compound; space group; case; observed; theory; remark; result
In3AsSb2; I-4m2; -; -; PET-MAD-S 1.6 (machine-learned potential); -; E_form -0.27 eV/atom
TiNbO4; Cmmm; -; -; DFT (PBEsol); -; average DOS within approximately ±0.2 eV of the Fermi level 0.591 states/eV per atom
Al5P3As2; Imm2; (100) surface, 5.9 Å film; -; DFT (PBEsol); -; EA 5.22 eV
orthorhombic germanium monosulfide; -; two-dimensional structure, 3-layer slab; GeS (orthorhombic layered, Pnma): ionisation energy = 5.74 eV (XPS); DFT (LDA); -; ionization energy 4.86 eV
body-centered tetragonal indium (001) surface; -; 9.2 Å slab; -; DFT (PBE); -; average DOS within approximately ±0.2 eV of the Fermi level 0.545 states/eV per atom
Hf3S5Se; Cm; two-dimensional structure, 2-layer slab; -; optB88-vdW; -; ionization energy 6.33 eV
SnZrS4; -; two-dimensional structure; -; hybrid DFT (HSE06); -; EA 6.05 eV
AuBe; P213; -; -; DFT (LDA); doubtful: it includes the strain energy of another functional's geometry; E_form -0.21 eV/atom
aluminum nitride (10-10) surface; -; 13.5 Å slab; AlN (P63mc): electron affinity = 1.9 eV; HSE06+D3(BJ); -; EA 2.59 eV
wurtzite InN; P63mc; C substituting for N, 5.56% C; -; DFT (PBEsol); doubtful; "total magnetic moment per cell 0.357 Bohr magnetons; largest atomic spin magnetic moment 0.057 Bohr magnetons"
CdSb2 (100) surface; Pna21; 22.7 Å slab; -; PBE+D3(BJ); doubtful: it includes the strain energy of another functional's geometry; surface energy γ 0.40 J m⁻²
CsCl-type NiGa; -; Cd_Ga, 1 of 16 replaced; -; DFT (PBE); -; "a-axis length 2.935 Å; average distance from the impurity site to the 8 nearest atoms 2.652 Å; relative change in volume per atom 1.413 %"